[optB88-vdW] WMo3S6Se2 (space group Imm2), at 0.5 GPa: computed smallest valence-to-conduction band gap at the same k-point = 1.073 eV
[evGW@r2SCAN] wurtzite-derived Mg2SbN3: computed smallest valence-to-conduction band gap at the same k-point = 3.186 eV
[HSE] Ga2Al4Sb3As3 (space group P3m1): computed smallest valence-to-conduction band gap at the same k-point = 0.945 eV
[TASK] 1T-hafnium disulphide: computed smallest valence-to-conduction band gap at the same k-point = 2.882 eV
[CAM-B3LYP] CsK2F3 (space group P-3m1): computed smallest valence-to-conduction band gap at the same k-point = 10.92 eV
[rev-vdW-DF2] AlInSi2O6 (space group P312) (remark: doubtful: the gap is so narrow that the bands may be crossed or inverted): computed smallest valence-to-conduction band gap at the same k-point = 0.900 eV
[TPSS] La3AsOS2 (space group C2/m): computed smallest valence-to-conduction band gap at the same k-point = 0.353 eV
[r2SCAN+D3(BJ)] CuTeBiSe (space group R3m): computed smallest valence-to-conduction band gap at the same k-point = 0.922 eV
[PBEsol+D3(BJ)] C50H60N4S2 (space group P-1): computed smallest valence-to-conduction band gap at the same k-point = 0.590 eV
[HSE06+D3(BJ)] bismuth diselenide (space group P-1): computed smallest valence-to-conduction band gap at the same k-point = 1.085 eV, hole effective mass (harmonic mean over directions) = 0.319 m_0
[HISS] davemaoite (calcium metasilicate) (space group Pm-3m): computed smallest valence-to-conduction band gap at the same k-point = 8.431 eV, G_VRH = 179.7 GPa, isotropic Young's modulus in the Voigt–Reuss–Hill (VRH) scheme = 438.0 GPa, elastic constant C11 = 416.3 GPa, elastic constant C12 = 181.3 GPa, elastic constant C44 = 239.0 GPa
[HSE] In2Ga3Al3N8 (space group P3m1): computed smallest valence-to-conduction band gap at the same k-point = 2.234 eV, hole effective mass (harmonic mean over directions) = 0.732 m_0
[DD-RSH-CAM] gamma-silicon nitride (space group Fd-3m), +1.5% biaxial strain in the (111) plane: computed smallest valence-to-conduction band gap at the same k-point = 5.057 eV, median of the optical transition energies = 12.27 eV [observed: unstrained Si3N4 (Fd-3m): band gap 5.05 eV]
[LDA] BeZn3S4 (space group P-43m): computed smallest valence-to-conduction band gap at the same k-point = 2.854 eV
[HSE] scheelite-type zirconium orthosilicate, at 4 GPa: computed smallest valence-to-conduction band gap at the same k-point = 6.210 eV, median of the optical transition energies = 11.80 eV
[r²SCAN] Cu2CdHfSe4 (space group I-42m), -1% uniaxial strain along [001]: computed smallest valence-to-conduction band gap at the same k-point = 1.270 eV
[HSE06+D3(BJ)] TiGeSeTe3 (space group Cmc21): computed smallest valence-to-conduction band gap at the same k-point = 1.042 eV
[GGA-PBEsol] Mg3ZnPb2S4Se2 (space group P1): computed smallest valence-to-conduction band gap at the same k-point = 1.952 eV
[r²SCAN] Cs2Ba2PAs (space group P4mm): computed smallest valence-to-conduction band gap at the same k-point = 1.310 eV
[r²SCAN] moganite (silicon dioxide) (space group C2/c), +4.5% shear strain between [010] and [001]: computed smallest valence-to-conduction band gap at the same k-point = 6.756 eV [observed: unstrained SiO2 (P42/mnm): optical gap 8.75 eV (single crystal, 290 K, optical absorption threshold)]
[HSE] Sn3AsO4F3 (space group R3): computed smallest valence-to-conduction band gap at the same k-point = 4.722 eV
[DD-RSH-CAM+SOC] C4O2Se4 (space group P21/c): computed smallest valence-to-conduction band gap at the same k-point = 4.590 eV
[r2SCANh] C5H5Cl3Zr (space group P21/m), at 1.5 GPa: computed smallest valence-to-conduction band gap at the same k-point = 4.483 eV
[HSE] rutile nickel(II) fluoride (space group P42/mnm): computed smallest valence-to-conduction band gap at the same k-point = 5.993 eV, highest spin moment of any atom = 1.784 Bohr magnetons [observed: band gap 9.0 eV, ordered moment 2 μB (rutile, for Ni)]
[vdW-DF-cx] germanium(IV) fluoride (space group C2/c), +3% biaxial strain in the (010) plane, other dimensions held: computed smallest valence-to-conduction band gap at the same k-point = 5.241 eV
[GW (G₀W₀@r2SCAN)] Mg2Cd8S6TeSe3 (space group Pm), at 4 GPa: computed smallest valence-to-conduction band gap at the same k-point = 2.172 eV
[HSE06+D3(BJ)] C11H17NO3 (space group P1), -1.5% uniaxial strain along [001]: computed smallest valence-to-conduction band gap at the same k-point = 5.652 eV
[HSE] Ge3Sn3Si2 (space group Cm), +0.5% biaxial strain in the (001) plane: computed smallest valence-to-conduction band gap at the same k-point = 0.831 eV, energy relative to the unstrained structure = 0.415 meV/atom, ⟨σ∥⟩ (tension positive) = 0.575 GPa
[HSE] zinc(II) oxide (space group R3m), -1% biaxial strain in the (10-10) plane: computed smallest valence-to-conduction band gap at the same k-point = 2.414 eV, energy relative to the unstrained structure = 1.643 meV/atom, ⟨σ∥⟩ (tension positive) = -1.999 GPa [observed: unstrained ZnO (P63mc): band gap 3.34 eV]
[HISS] stannite Cu2HgGeS4 (space group I-42m), -1% biaxial strain in the (110) plane: computed smallest valence-to-conduction band gap at the same k-point = 1.643 eV [observed: unstrained Cu2HgGeS4 (high-temperature orthorhombic, Pmn21): band gap 1.6 eV]
[GGA-PBEsol] Mg2SnSiN4 (space group I-4), +1% uniaxial strain along [001]: computed smallest valence-to-conduction band gap at the same k-point = 2.388 eV
[HISS] Ge2H12Al2N2 (space group P21/c): computed smallest valence-to-conduction band gap at the same k-point = 4.906 eV, hole effective mass (harmonic mean over directions) = 1.442 m_0